Within HSE, orthorhombic PuZnRbF6 (space group Imma) is found to have a calculated Eg of 3.93 eV.
Within HSE, tetragonal PtHgCs2Cl6 (space group I4/mmm) is found to have a calculated Eg of 2.40 eV.
Cu6MnTaTe8 (space group P-4m2) was studied in HSE, where its calculated Eg equals 0.19 eV.
Within r2SCAN+rVV10, triclinic CdC2O2N2H6I2 (space group P-1) is found to have a calculated Eg of 3.42 eV.
rhombohedral SnS2 (space group R-3m) was studied in HSE, where its calculated Eg equals 1.96 eV. Measurements on SnS2 (P-3m1) find a band gap of 2.2 eV (n-type).
NaV2O6H (space group C2/c) was studied in HSE, where its calculated Eg equals 4.60 eV.
Within GW (G0W0@r2SCAN), monoclinic Al4SiO8 (space group C2/m) is found to have a calculated Eg of 8.17 eV. Experimentally, Al4SiO8 (mullite, Pbam) has a band gap of 7.7 eV (single crystal, electron energy loss).
SrCoRuO5 (space group C2/c) was studied in HSE, where its calculated Eg equals 1.59 eV.
rhombohedral Eu6IO12 (space group R-3) was studied in r²SCAN, where its calculated Eg equals 0.00 eV.
hexagonal Cu3Sb (space group P63/mmc) was studied in HSE, where its calculated Eg equals 0.00 eV.
Within r²SCAN, La3InGe (space group Fmmm) is found to have a calculated Eg of 0.00 eV.
Within HSE, BaSi2P2 (space group P42mc) is found to have a calculated Eg of 1.34 eV.
NaMnPuBr6 (space group P-31c) was studied in HSE, where its calculated Eg equals 3.36 eV.
Within HSE, orthorhombic Ta3PuO10 (space group Fddd) is found to have a calculated Eg of 4.27 eV.
monoclinic Mg2Se3O8 (space group C2/c) was studied in HSE, where its calculated Eg equals 5.44 eV.
Within GW (G0W0@HSE06), GeSb2Te4 (space group R3m) is found to have a calculated Eg of 0.43 eV.
Within HSE, Cs2SrCoF6 (space group Fm-3m) is found to have a calculated Eg of 5.13 eV.
SrAgGa2 (space group R-3m) was studied in r²SCAN, where its calculated Eg equals 0.00 eV.
monoclinic IrCdNa2Cl8 (space group P2/m) was studied in HSE, where its calculated Eg equals 1.26 eV.
Within HSE, rhombohedral PdSe (space group R3m) is found to have a calculated Eg of 0.00 eV. Experiment gives PdSe (B34, P42/m) a band gap of 0.2 eV (polycrystal, thermal gap, n-type).
Within HSE, wurtzite MgSe (space group P63mc) is found to have a calculated Eg of 3.69 eV. Experimentally, MgSe (zinc blende, F-43m) has a band gap of 4.05 eV (300 K).
rhombohedral Zn2Li8Ge3 (space group R-3c) was studied in HSE, where its calculated Eg equals 0.00 eV.
Within GW (G0W0@r2SCAN), monoclinic ordered FeAs0.5P1.5 (space group Pm) is found to have a calculated Eg of 0.63 eV.
Rb3AuH4 (space group Pmmn) was studied in HSE, where its calculated Eg equals 2.84 eV.
orthorhombic In5ZnLa6 (space group Cmmm) was studied in r²SCAN, where its calculated Eg equals 0.00 eV.
Within r2SCAN+U, monoclinic TiCoLa2O6 (space group P21/c) is found to have a calculated Eg of 2.97 eV.
Within HSE, La2MgZrO6 (space group P21/c) is found to have a calculated Eg of 5.94 eV.
EuAgSeF (space group P4/nmm) was studied in HSE, where its calculated Eg equals 1.15 eV. Experimentally, it has a band gap of 2.11 eV (powder, diffuse reflectance spectroscopy).
Ag5OF4 (space group I4/m) was studied in HSE, where its calculated Eg equals 0.00 eV.
CsLuP2Se7 (space group C2) was studied in HSE, where its calculated Eg equals 2.20 eV.
Within HSE, monoclinic BiLa2O5 (space group P21/c) is found to have a calculated Eg of 0.00 eV.
triclinic ThCr2CsO8 (space group P-1) was studied in r2SCAN+U, where its calculated Eg equals 0.50 eV.